thallium(I) oxide (Tl₂O) (R3̄m, rhombohedral) was studied in LAK, where its V/N equals 26.5 Å³ per atom. Measurements on Tl2O (R-3m) find a volume of 22.51 Å³/atom (diffraction).
Within r²SCAN+rVV10, La₃S₄ (I4̄3d, cubic) is found to have a V/N of 23.7 Å³ per atom. As measured, it has a volume of 23.76 Å³/atom (diffraction).
Within r2SCAN, rock salt lanthanum monotelluride (Fm3̄m, cubic) is found to have a V/N of 34.2 Å³ per atom. As measured, it has a volume of 33.32 Å³/atom (diffraction).
Fe₄O₅ (Cmcm, orthorhombic) was studied in PBE, where its V/N equals 9.9 Å³ per atom. Experiment gives it a volume of 9.94 Å³/atom (diffraction).
GdRh₂ (Fd3̄m, cubic) was studied in MACE-MPA-0 (a learned potential that was trained on PBE), at its own relaxed structure and not DFT's, where its V/N equals 18.4 Å³ per atom.
CaF2-type cobalt disilicide was studied in OFR2, where its V/N equals 12.5 Å³ per atom. When CoSi2 (Fm-3m) is measured, the volume is 12.87 Å³/atom (diffraction).
Within vdW-DF3-opt2, Na2Be4(B2O5)(BO3)2 (P1) is found to have a V/N of 9.6 Å³ per atom.
lithium triniobate (LiNb₃O₈) (P2₁/c, monoclinic) was studied in r²SCANh, where its V/N equals 11.4 Å³ per atom. Measurements on it find a volume of 11.39 Å³/atom (diffraction).
Within vdW-DF2, AgAlTe2 (I-42d) is found to have a V/N of 34.1 Å³ per atom. When AgAlTe2 (I-42d) is measured, the volume is 29.31 Å³/atom (diffraction).
beta-HfB₂O₅ was studied in MS2, where its V/N equals 8.4 Å³ per atom.
Mn2O3 (Pbca) was studied in LAK, where its V/N equals 10.7 Å³ per atom. Experimentally, it has a volume of 10.44 Å³/atom (diffraction).
Within revPBE+D3, calcite-type manganese carbonate (remark: D3 may have made this false) is found to have a V/N of 10.4 Å³ per atom. Experiment gives MnCO3 (R-3c) a volume of 10.29 Å³/atom (295 K, diffraction).
BaY₂ZnO₅ (Pnma, orthorhombic) was studied in B3LYP, where its V/N equals 14.2 Å³ per atom. As measured, it has a volume of 13.81 Å³/atom (diffraction).
Within r2SCAN, B2 IrAl is found to have a V/N of 13.4 Å³ per atom.
Within PET-MAD (a learned potential that was trained on r²SCAN), at its own relaxed structure and not DFT's, sigma-phase Ta₂Al is found to have a V/N of 16.9 Å³ per atom.
Within r²SCAN0, cesium nitrate-II is found to have a V/N of 17.4 Å³ per atom. Experimentally, it has a volume of 18.00 Å³/atom (diffraction).
Within LDA, Tl₃TaS₄ (I4̄3m, cubic) is found to have a V/N of 26.0 Å³ per atom. Experimentally, it has a volume of 28.20 Å³/atom (diffraction).
Within AM05, VCo3 (P63/mmc) is found to have a V/N of 10.4 Å³ per atom. Experiment gives VCo3 (P6/mmm) a volume of 11.21 Å³/atom (diffraction).
Ta₄AlC₃ MAX phase was studied in r²SCAN+D4, where its V/N equals 12.7 Å³ per atom. In the lab, Ta4AlC3 (P63/mmc) shows a volume of 12.64 Å³/atom (293 K, diffraction).
Within LDA, Zr₂InC MAX phase is found to have a V/N of 17.5 Å³ per atom.
thallium bismuth sulfide (TlBiS₂) (R3̄m, rhombohedral) was studied in PBEsol, where its V/N equals 26.2 Å³ per atom. In experiments on it, the volume is 26.59 Å³/atom (295 K, diffraction).
gray arsenic was studied in r²SCAN+D3, where its V/N equals 21.7 Å³ per atom. Experiment gives it a volume of 21.30 Å³/atom (4 K, diffraction).
RbCuZrS3 (Cmcm) was studied in PBEsol, where its V/N equals 21.9 Å³ per atom.
zinc blende ZnSe (F4̄3m, cubic) was studied in vdW-DF-cx, where its V/N equals 22.7 Å³ per atom. Measurements on ZnSe (F-43m) find a volume of 22.55 Å³/atom (diffraction).
Pb2(VO)3(SeO3)5 (Pnma) was studied in r²SCANh, where its V/N equals 14.7 Å³ per atom. In the lab, it shows a volume of 14.74 Å³/atom (293 K, diffraction).
Within HSEsol, omega-tungsten diboride is found to have a V/N of 8.9 Å³ per atom. When it is measured, the volume is 8.91 Å³/atom (diffraction).
Zr5Pb3 (P63/mcm) was studied in r²SCAN+D3, where its V/N equals 23.2 Å³ per atom. As measured, Zr5Pb3 (P63/mcm) has a volume of 23.04 Å³/atom (diffraction).
Within MS2, YAg₂ (I4/mmm, tetragonal) is found to have a V/N of 20.9 Å³ per atom.
rhombohedral boron carbide (R3̄m, rhombohedral) was studied in PBEsol, at 300 K with vibrations, on the crystal relaxed again in that, where its V/N equals 7.4 Å³ per atom.
Ruddlesden-Popper Ba₃Zr₂S₇ (P4₂/mnm, tetragonal) was studied in vdW-DF2, where its V/N equals 28.6 Å³ per atom. When Ba3Zr2S7 (P42/mnm) is measured, the volume is 26.32 Å³/atom (153 K, diffraction).
half-Heusler HfCoSb (F-43m) was studied in r²SCAN0, where its V/N equals 17.9 Å³ per atom.
NaCl-type ytterbium monoselenide was studied in optB86b-vdW, where its V/N equals 24.2 Å³ per atom. Experiment gives YbSe (Fm-3m) a volume of 22.67 Å³/atom (diffraction).